Simulation summary

Q: What does GFN1-xTB (tight binding) give for ordered W₀.₇₅Mo₀.₂₅Se₂ (space group P6̄m2) (-3% biaxial strain in the (0001) plane)?
A: The hole effective mass (harmonic mean over directions) is 0.990 m_0, the strain energy is 21.39 meV atom⁻¹ and the average of the two in-plane principal stresses (tension taken as positive) is -6.336 GPa.

Task: estimate the PET-OMat-S (machine-learned potential) result for MnFe₂Ni₉ (space group P3̄m1) (remark: without LO-TO splitting).
Answer: highest-frequency Γ mode without LO–TO splitting 292 cm-1

Task: estimate the PBEsol result for Sn₂ZrHfO₆ (space group Pmm2).
Answer: heat of formation -2.50 eV/atom

Task: estimate the MACE-MPA-0 (machine-learned potential) result for Nb₄VCr₂N₇ (space group C2/m) (remark: without LO-TO splitting).
Answer: highest-frequency Γ mode without LO–TO splitting 513 cm-1

Q: What does LDA give for t-hafnium(IV) oxide (remark: doubtful: it includes the strain energy of another functional's geometry)?
A: The heat of formation is -3.86 eV/atom.
When HfO2 (monoclinic, P21/c) is measured, the formation enthalpy is -1144.7 kJ/mol (298 K).

Task: estimate the PBEsol result for Zr₂Ti₂CoPt (space group C2/m).
Answer: theoretical energy band gap 0.00 eV

Task: estimate the GFN1-xTB (tight binding) result for ordered W₀.₅Mo₀.₅S₂ (space group P6̄m2) (+2% biaxial strain in the (0001) plane, other dimensions held) (remark: doubtful: it relaxed to a cell whose proportions differ from the given one's by over 8%).
Answer: theoretical minimum direct energy gap 0.893 eV
In the lab, unstrained W0.5Mo0.5S2 (alloy, P63/mmc) shows a smallest direct gap of 1.92 eV (80 K, reflectance).

Task: estimate the optB88-vdW result for Sb₂Te₃ (diantimony tritelluride) (space group R3̄m) (-2% biaxial strain in the (0001) plane).
Answer: cell volume per atom 33.8 Å^3/atom
In the lab, unstrained Sb2Te3 (R-3m) shows a volume of 31.97 Å³/atom (302 K, diffraction).

Task: estimate the PBE+D3(BJ) result for WSeS (tungsten sulfide selenide) (space group P6̄m2).
Answer: cell volume per atom 18.6 Å^3/atom

Task: estimate the PBE result for a two-dimensional structure of TeMoO₆.
Answer: average nearest-neighbor distance ⟨dNN⟩ 1.844 Å, thickness d from the bottommost to the topmost atom 6.901 Å, unit cell dimension a 3.725 Å, b-axis lattice constant 3.762 Å and average distance from the Te site to its 5 nearest neighbors 1.955 Å

Q: What does PBE give for a sheet of CdC12?
A: The theoretical energy band gap is 0.00 eV.

Task: estimate the MACE-MPA-0 (machine-learned potential) result for HfCrO₅ (space group Pm) (remark: doubtful: it relaxed to a cell whose proportions differ from the given one's by over 8%).
Answer: lowest zone-centre optic mode frequency (negative when imaginary) -322.8 cm-1

Q: What does LDA give for alpha-MoSi2 (space group I4/mmm)?
A: The cell volume per atom is 13.1 Å^3/atom.
Experimentally, it has a volume of 13.42 Å³/atom (diffraction).

Q: What does r2SCAN give for BaSrTi₂O₆ (BST 50/50) (space group Cm) (+3% shear strain between [100] and [010]) (remark: doubtful)?
A: The hole effective mass (harmonic mean over directions) is 1.232 m_0.

Q: What does PBE0@PBE give for clinopyroxene MgGeO3 (space group C2/c)?
A: The theoretical energy band gap is 5.27 eV.
As measured, MgGeO3 (Pbca) has an optical gap of 5.68 eV (polycrystal, 295 K, diffuse reflectance).

Task: estimate the PBE result for ordered Mg₀.₅Zn₀.₅O (space group R3m) (-2% biaxial strain in the (10-10) plane).
Answer: strain energy 6.045 meV atom⁻¹ and average of the two in-plane principal stresses (tension taken as positive) -3.805 GPa

Q: What does r2SCAN give for Ge₂InGaSe₅ (space group P3m1) (remark: doubtful)?
A: The DOS near EF (about ±0.2 eV) is 0.062 states/eV per atom.

Q: What does RPBE+D3 give for InB3P4 (space group P-43m) (remark: without LO-TO splitting)?
A: The highest-frequency Γ mode without LO–TO splitting is 642 cm-1.

Task: estimate the PBEsol result for In₂Ga₂AlP₅ (space group R3m) (-1.2% biaxial strain in the (0001) plane).
Answer: hole effective mass (harmonic mean over directions) 0.249 m_0, strain energy 3.421 meV atom⁻¹ and average of the two in-plane principal stresses (tension taken as positive) -2.019 GPa

Task: estimate the SevenNet-l3i5 (machine-learned potential) result for La2RuAlO6 (space group R-3) (-1.5% uniaxial strain along [0001]).
Answer: cell volume per atom 11.9 Å^3/atom

Task: estimate the HSE06@PBE result for zinc orthosilicate-II (+1.5% biaxial strain in the (001) plane).
Answer: theoretical minimum direct energy gap 4.702 eV
Experiment gives unstrained Zn2SiO4 (willemite, R-3) a band gap of 5.4 eV.

Task: estimate the PET-OMat-S (machine-learned potential) result for InBSb2 (space group P3m1).
Answer: VRH shear modulus G 15.39 GPa, Young's modulus (Voigt–Reuss–Hill average) 41.50 GPa, elastic constant C11 57.40 GPa, elastic constant C12 25.13 GPa, elastic constant C13 50.44 GPa and elastic constant C33 98.87 GPa

Task: estimate the PBEsol result for GaAlAs2 (space group P2/m).
Answer: volumetric mass density 4.372 g cm⁻³, average nearest-neighbor distance ⟨dNN⟩ 2.467 Å, unit cell dimension a 6.953 Å, b-axis lattice constant 4.018 Å, c-axis lattice parameter 7.094 Å and angle between the a and c axes of the conventional cell 109.1 degrees

Task: estimate the MACE-MPA-0 (machine-learned potential) result for ZnFeCr4S8 (space group F-43m) (remark: not the ground state).
Answer: cell volume per atom 17.9 Å^3/atom

Q: What does PBEsol give for TiCr₃Al₂C₂ (space group P3m1) (+2.4% uniaxial strain along [11-20])?
A: The unit cell dimension a is 2.874 Å, the c-axis lattice parameter is 12.74 Å, the volumetric mass density is 5.066 g cm⁻³, the average nearest-neighbor distance ⟨dNN⟩ is 2.130 Å, the shortest center-to-vertex distance in the Al coordination polyhedron is 2.637 Å and the distance from aluminum to the furthest atom in its first coordination sphere is 2.934 Å.

Task: estimate the PBEsol result for L11 NiCu (at 1.5 GPa).
Answer: theoretical energy band gap 0.00 eV

Task: estimate the rev-vdW-DF2 result for Ge₂As₂Te₅ (space group P3̄m1) (+3% biaxial strain in the (0001) plane) (remark: doubtful: the gap is so narrow that the bands may be crossed or inverted).
Answer: theoretical minimum direct energy gap 0.297 eV

Task: estimate the rev-vdW-DF2 result for AuBNI (space group P3m1).
Answer: volumetric mass density 7.718 g cm⁻³, average nearest-neighbor distance ⟨dNN⟩ 1.876 Å, unit cell dimension a 3.711 Å, c-axis lattice parameter 6.292 Å and average distance from the I site to its 3 nearest neighbors 2.557 Å

Task: estimate the PET-OMAD-S+D3(BJ) (machine-learned potential) result for ordered Ge₀.₅Si₀.₅O₂ (space group Cmmm) (+3% biaxial strain in the (001) plane, other dimensions held).
Answer: strain energy 23.95 meV atom⁻¹ and average of the two in-plane principal stresses (tension taken as positive) 13.54 GPa

Task: estimate the PBE+U result for Na₂Co₂Si₂O₇ (space group Ama2).
Answer: net magnetization 0.00 μ_B/atom

Q: What does rev-vdW-DF2 give for Ge₂BiSb₃S₈ (space group Cm)?
A: The volumetric mass density is 4.916 g cm⁻³, the average nearest-neighbor distance ⟨dNN⟩ is 2.652 Å, the unit cell dimension a is 25.27 Å, the b-axis lattice constant is 3.888 Å, the c-axis lattice parameter is 6.736 Å and the angle between the a and c axes of the conventional cell is 95.05 degrees.

Task: estimate the r2SCAN result for B1 strontium monosulfide (+3% uniaxial strain along [001], other dimensions held).
Answer: average nearest-neighbor distance ⟨dNN⟩ 3.022 Å, shortest center-to-vertex distance in the S coordination polyhedron 3.022 Å and distance from sulfur to the furthest atom in its first coordination sphere 3.112 Å